Simulation summary

Crystal, Symmetry, System, Functional, Atomic volume [Å3/atom], measured
MgZn2S3, P3m1, -, r²SCAN, 20.5, -
In3Ga2Al2P7, R3m, -, GFN1-xTB (tight binding), 23.6, -
T′-phase lanthanum cuprate, -, -, PBEsol, 14.0, La2CuO4 (Cmce): volume 13.58 Å³/atom (diffraction)
InAlO3, P63/mmc, -, PBE+D3(BJ), 11.1, -
Ag3Ni3CrO8, R-3m, -, PBE+U, 12.6, -
HfZrTi2O8, Pm, under uniaxial strain of +1.5% in the [010] direction, MACE-MPA-0 (machine-learned potential), 11.3, -
ordered Cd0.75Zn0.25Se, Pm, -, PBEsol, 26.7, -
SrZrN2, R-3m, biaxially strained by -1.6% in the (0001) plane, PET-MAD-S 1.6 (machine-learned potential), 14.2, -